- VW [Fd-3m], +1.5% biaxial strain in the (111) plane, other dimensions held: hybrid DFT (HSE06) (remark: without LO-TO splitting) highest Γ-point phonon frequency 288 cm^-1
- Nb2Si [I4/mcm]: DFT-PBEsol (remark: without LO-TO splitting) highest Γ-point phonon frequency 422 cm^-1
- EuIrGe<sub>2</sub> [R-3m]: hybrid DFT (HSE06) (remark: doubtful: differences from other cells or methods may come from unequal k-meshes, smearings or other settings; without LO-TO splitting) highest Γ-point phonon frequency 207 cm^-1
- BeCu<sub>2</sub>SnTe<sub>4</sub> [I-4], -2.4% uniaxial strain along [100]: MACE-MPA-0 (machine-learned potential) (remark: without LO-TO splitting) highest Γ-point phonon frequency 441 cm^-1
- MnMoAl [P4/nmm]: HSE12 (remark: without LO-TO splitting) highest Γ-point phonon frequency 370 cm^-1
- RbNaZn2Sb2 [P-3m1]: DFT-PBEsol (remark: without LO-TO splitting) highest Γ-point phonon frequency 208 cm^-1
- InPS<sub>2</sub>Se<sub>2</sub> [P1]: DFT-PBEsol (remark: without LO-TO splitting) highest Γ-point phonon frequency 520 cm^-1
- MgHgSe2 [P-4m2], +3.6% biaxial strain in the (001) plane: DFT (r2SCAN) (remark: without LO-TO splitting) highest Γ-point phonon frequency 275 cm^-1
- Sc<sub>4</sub>AsSe<sub>3</sub> [Cmmm], +3% biaxial strain in the (001) plane, other dimensions held: DFT (r2SCAN) (remark: without LO-TO splitting) highest Γ-point phonon frequency 245 cm^-1
- YRh<sub>2</sub>Sn [I4/mmm]: PET-MAD-S 1.6 (machine-learned potential) (remark: doubtful: it relaxed to a cell whose proportions differ from the given one's by over 8%; without LO-TO splitting) highest Γ-point phonon frequency 197 cm^-1
- Ti<sub>3</sub>MgC [Pm-3m], on the lattice of Ti3AlC: PET-OMAD-S (machine-learned potential) (remark: without LO-TO splitting) highest Γ-point phonon frequency 696 cm^-1
- Mg<sub>2</sub>ZrN<sub>2</sub> [P-3m1]: DFT-PBEsol (remark: without LO-TO splitting) highest Γ-point phonon frequency 482 cm^-1
- Ta<sub>2</sub>Pt [I4/mmm]: N12 (remark: without LO-TO splitting) highest Γ-point phonon frequency 170 cm^-1
- ordered In<sub>0.2</sub>Al<sub>0.8</sub>As<sub>0.2</sub>Sb<sub>0.8</sub> [R3m]: DFT-PBEsol (remark: without LO-TO splitting) highest Γ-point phonon frequency 353 cm^-1
- HfMoNiSi<sub>2</sub> [I-4m2]: hybrid DFT (HSE06) (remark: without LO-TO splitting) highest Γ-point phonon frequency 522 cm^-1
- ordered Cd<sub>0.25</sub>Hg<sub>0.75</sub>S<sub>0.25</sub>Se<sub>0.25</sub>Te<sub>0.5</sub> [Cm]: PET-MAD-S 1.6 (machine-learned potential) (remark: without LO-TO splitting) highest Γ-point phonon frequency 239 cm^-1
- ordered GaTe<sub>0.25</sub>S<sub>0.75</sub> [P3m1]: r²SCAN+D3(BJ) (remark: without LO-TO splitting) highest Γ-point phonon frequency 341 cm^-1
- BaZrAsPO<sub>8</sub> [Cm], -0.8% biaxial strain in the (001) plane: DFT (r2SCAN) (remark: without LO-TO splitting) highest Γ-point phonon frequency 1148 cm^-1
- 3R-WS<sub>2</sub> [R3m]: PET-OMat-S+D3(BJ) (machine-learned potential) (remark: without LO-TO splitting) highest Γ-point phonon frequency 425 cm^-1 [measured: WS2 (P63/mmc): highest zone-centre phonon = 438.3 cm⁻¹ (powder, 300 K, infrared reflectance)]
- BSi<sub>2</sub>As [I-42d], +1.5% biaxial strain in the (001) plane: DFT-PBEsol (remark: without LO-TO splitting) highest Γ-point phonon frequency 727 cm^-1
- BaNiO3 (barium nickelate) [P6_3mc, no. 186], uniaxial ε_[1-100] = +2.4%, ε⊥ = 0: DFT-PBEsol (remark: doubtful: the cells may differ in a second way, such as a distortion that only some of them made, so their differences needn't come from the stated change; without LO-TO splitting) highest Γ-point phonon frequency 632 cm^-1
- SbAlF<sub>6</sub> [R-3]: DFT-PBEsol (remark: without LO-TO splitting) highest Γ-point phonon frequency 589 cm^-1
- Hf2B [R-3m]: PET-OMAD-S (machine-learned potential) (remark: without LO-TO splitting) highest Γ-point phonon frequency 768 cm^-1
- L10 NiFe [P4/mmm], -1.5% uniaxial strain along [100]: DFT (r2SCAN) (remark: without LO-TO splitting) highest Γ-point phonon frequency 307 cm^-1